Task: estimate the r2SCAN result for MoTeO₆ in R3̄ (at 600 K).
Answer: κ_lat (a axis) 8.5 W m⁻¹ K⁻¹, lattice thermal conductivity along [010] 8.5 W m⁻¹ K⁻¹ and c-axis lattice thermal conductivity 12 W m⁻¹ K⁻¹

Q: What does r2SCAN give for FeGa₃ (iron trigallide) in P4₂/mnm?
A: The lattice dilation term of the bandgap temperature coefficient at 300 K is 0.06 meV/K, the implicit (lattice dilation) part of the zero-point bandgap correction is 10 meV and the band gap shift at 300 K due to zero-point and thermal lattice expansion is 23 meV.

Q: What does r²SCAN+SOC give for electrons in β-V2O5 in P21/m?
A: The Seebeck coefficient (1e+18 cm⁻³ doping, 300 K) is -592 uV/K, the Seebeck coefficient (1e+19 cm⁻³ doping, 300 K) is -394 uV/K, the Seebeck coefficient (1e+20 cm⁻³ doping, 300 K) is -198 uV/K and the Seebeck coefficient (1e+21 cm⁻³ doping, 300 K) is -63 uV/K.

Task: estimate the r2SCAN result for InTaO₄ (indium tantalate) in Pnc2 (at 300 K).
Answer: grain-interior phonon thermal conductivity parallel to a at 100 nm grain size 7.4 W m⁻¹ K⁻¹, intragrain lattice thermal conductivity along b for a grain size of 100 nm 6.3 W m⁻¹ K⁻¹ and c-axis lattice thermal conductivity of a single 100 nm grain 5.3 W m⁻¹ K⁻¹

Q: What does r²SCAN+U give for SrCoO₃ (strontium cobaltite) in Pna2₁?
A: The average Sr vibrational frequency ωav is 123 1/cm, the average Co vibrational frequency ωav is 353 1/cm and the average O vibrational frequency ωav is 429 1/cm.

Task: estimate the r2SCAN result for HgAs₂O₆ in P3̄1m (at 300 K).
Answer: grain-interior phonon thermal conductivity parallel to a at 100 nm grain size 9.1 W m⁻¹ K⁻¹, intragrain lattice thermal conductivity along b for a grain size of 100 nm 9.1 W m⁻¹ K⁻¹ and c-axis lattice thermal conductivity of a single 100 nm grain 2.6 W m⁻¹ K⁻¹

Task: estimate the r2SCAN result for GaNi₂Zr₂Sb in I4̄2d.
Answer: wavenumber ν̃ of the most intense IR line 232 1/cm, intensity of the strongest IR band 676 km/mol, infrared intensity sum 1863 km/mol and highest polar LO phonon frequency 267 1/cm

Task: estimate the r²SCAN+SOC result for electrons in Hf2TiNi4Sb4 in I-42m (remark: The undoped crystal's own electrons and holes change the coefficient by 10 μV/K or more up to 10¹⁸ per cm³ at 600 K and up to 10¹⁹ at 900 K, and the second set's often at heavier doping and lower temperature too. Those values hang on the gap, and on giving electrons and holes the same relaxation time. HSE06 gives these bands a gap of 0.73 eV).
Answer: Seebeck coefficient (1e+18 cm⁻³ doping, 900 K) -65 uV/K, Seebeck coefficient (1e+19 cm⁻³ doping, 900 K) -314 uV/K, Seebeck coefficient (1e+20 cm⁻³ doping, 900 K) -348 uV/K and Seebeck coefficient (1e+21 cm⁻³ doping, 900 K) -168 uV/K

Task: estimate the r2SCAN result for monoclinic IrSrO₃ (remark: has imaginary modes; without LO-TO splitting).
Answer: highest optical phonon frequency at Γ 649 1/cm

Q: What does r2SCAN give for Al₂Ga₂Bi₂O₉ in Pbam (at 600 K)?
A: The κ_lat (a axis) is 2.8 W m⁻¹ K⁻¹, the lattice thermal conductivity along [010] is 3.2 W m⁻¹ K⁻¹ and the c-axis lattice thermal conductivity is 3.9 W m⁻¹ K⁻¹.

Q: What does r2SCAN give for Pt₈Ni in I4/mmm?
A: The Pt–Pt nearest-neighbor distance is 2.70 Å and the minimum Ni–Pt interatomic distance is 2.73 Å.

Q: What does r²SCAN+rVV10 give for beta-indium monoselenide (at 300 K)?
A: The lattice component of thermal conductivity (κl) is 8.5 W m⁻¹ K⁻¹, the κL (isotopically pure) is 8.7 W m⁻¹ K⁻¹, the phonon thermal conductivity for a grain size of 100 nm is 4.3 W m⁻¹ K⁻¹, the lattice heat diffusivity is 6.3 mm²/s, the volumetric specific heat at constant volume is 1.35 MJ/(m³ K) and the heat-capacity-weighted phonon–phonon linewidth in per cent of frequency is 0.90.
In experiments on InSe (R3m), the thermal conductivity is 0.76 W/(m K) (along c, 295 K, time-domain thermoreflectance).